Computed values

* CaPtZnAl2(1 0 0) surface in I4mm, 8.2 Å film: r2SCAN meta-GGA workfunction 3.91 eV
* Ti4TaAl5(1 1 0) surface in P2/m, 7.7 Å film: HSE06 hybrid DFT (remark: doubtful: it includes the strain energy of another functional's geometry) surface energy γ 2.24 J m-2
* LaCoO3 in Pnma, Cl substituting for O (site 1 of 2), 8.33% Cl: HSE06 hybrid DFT total magnetization of the cell 7 μ_B, highest spin moment of any atom 2.877 μ_B
* IrPdGe2 in Pmn21, (100) surface, 5.4 Å film: r2SCAN meta-GGA average DOS within approximately ±0.2 eV of the Fermi level 0.387 states/eV per atom
* Mg4Al2Ta2SeN7 in P1, far pair: HISS (remark: doubtful: it includes the strain energy of another functional's geometry) pair interaction energy E_int (negative values indicate attraction) -0.660 eV
* Sn3PtS5Te3 in Cm, neutral O_i, 24-atom cell, from the pure elements: rVV10 defect formation enthalpy ΔHf -1.40 eV
* LaPd5Ag2 in C2/m, Au_Pd (next to 4 Ag, 2 La and 6 Pd), 1 in 20: WC average DOS within approximately ±0.4 eV of the Fermi level 0.278 states/eV per atom
* BaAuAl2Ge in I4mm, neutral Ba vacancy, 25-atom cell: HSE06 hybrid DFT average DOS within approximately ±0.4 eV of the Fermi level 0.296 states/eV per atom
* Mg14ZnGa in P-6m2, neutral V_Mg (next to 12 Mg), 48-atom cell, from the pure elements: PET-OMAD-S (machine-learned potential) defect formation enthalpy ΔHf 0.75 eV
* ZrSn3Se8 in P-1: r2SCAN+rVV10 lattice parameter a 3.810 Å, lattice parameter b 6.650 Å, lattice parameter c 12.96 Å
* Ti2Pd2GaBi(1 1 0) surface in I-42d, 8.6 Å film: optB86b-vdW (remark: doubtful: it includes the strain energy of another functional's geometry) surface energy γ 1.62 J m-2
* Zr2Pt3Se10 in C2/m, 2D form, 2 layers: r2SCAN+rVV10 directional harmonic mean hole mass ⟨1/mh*⟩⁻¹ 2.415 m_e
* Ti4InSnC2 in P-6m2, (11-20) surface, 6.2 Å film: HSE12s calculated E_gap 0.00 eV
* Sr2InNbO6 in P21/c, (010) surface, 8.6 Å film: HISS (remark: doubtful: it includes the strain energy of another functional's geometry) surface energy γ 1.29 J m-2
* InGa7Te2Se6 in P3m1: r2SCAN+D3(BJ) lattice parameter a 3.862 Å, lattice parameter c 32.93 Å
* Hf4RhPd(1 0 0) surface in Cmmm, 4.6 Å film: DFT (PBEsol) average DOS within approximately ±0.2 eV of the Fermi level 1.125 states/eV per atom
* Pt5S3Se5Te2 in P3m1: HSE12s average DOS within approximately ±0.4 eV of the Fermi level 0.142 states/eV per atom
* Ir2PdZn4 in I4/mmm, neutral V_Ir, 28-atom cell: HSE06 hybrid DFT average DOS within approximately ±0.4 eV of the Fermi level 0.211 states/eV per atom
* CsPbI2Cl in Pmn21: PET-MAD-S 1.6 (machine-learned potential) atomic volume 42.0 A^3/atom
* Ca6Mg2N(1 1 1) surface in Fm-3m, 17.7 Å film: HSEsol (remark: doubtful: it includes the strain energy of another functional's geometry) surface energy γ 0.59 J m-2
* ordered Sc0.6Ga0.4N(0 1 0) surface in Immm, 8.9 Å film: HISS calculated Eg^dir 2.597 eV
* Hf2Ru6C in Fm-3m, (111) surface, 9.1 Å film: HSE06 hybrid DFT workfunction 4.60 eV
* HfBi3 in Cmcm: OFR2 average DOS within approximately ±0.4 eV of the Fermi level 0.556 states/eV per atom
* ordered HfS0.5Se1.5 in P2/m, As_S, 1 in 4: rVV10 calculated widest band gap in the vicinity of the Fermi level 0.231 eV, calculated energy gap between occupied and unoccupied states 0.000 eV; vs experiment: undoped HfS0.5Se1.5 (alloy, P-3m1): band gap 1.35 eV (300 K, optical absorption edge)
* TlCoCl3(10-10) surface in P63/mmc, 17.6 Å film: DFT (PBEsol) average DOS within approximately ±0.2 eV of the Fermi level 0.814 states/eV per atom, spin polarisation in the vicinity of the Fermi level -91.04 %, highest spin moment of any atom 2.434 μ_B
* Bi2SeO6(1 1 0) surface in Ccce, 8.0 Å film: HSE06 hybrid DFT average distance from each atom to its closest neighbor 1.873 Å, film thickness (nucleus to nucleus) 7.713 Å, minimum interatomic distance 1.613 Å
* Pt2AgB(11-20) surface in R3m, 9.1 Å film: HSE06 hybrid DFT (remark: doubtful: it includes the strain energy of another functional's geometry) surface energy γ 1.38 J m-2
* BaAs2O6 in C2/c, Ge_As (6-fold site), 1 in 8: r2SCAN meta-GGA ΔE_sub 0.69 eV
* MgPtSn(10-10) surface in P-62m, 17.2 Å film: HSE06 hybrid DFT calculated E_gap 0.00 eV
* Sr2RhAuN in P4/mmm: DFT (PBEsol) bulk modulus B 77 GPa
* Ge2Si(1 0 1) surface in I41/amd, 7.7 Å film, hydrogen-capped: DFT (PBEsol) E_vac − E_CBM 3.37 eV
* NbRh in P2/m, Co_Rh (site 2 of 2), 1 in 12: DFT-LDA average DOS within approximately ±0.4 eV of the Fermi level 0.970 states/eV per atom